DFT results

δ-CuTi [P4/mmm]
functional: PET-OMat-S (machine-learned potential)
remark: doubtful: it relaxed to a cell whose proportions differ from the given one's by over 8%
cell volume per atom: 14 A^3/atom
measured: volume = 14.08 Å³/atom (diffraction)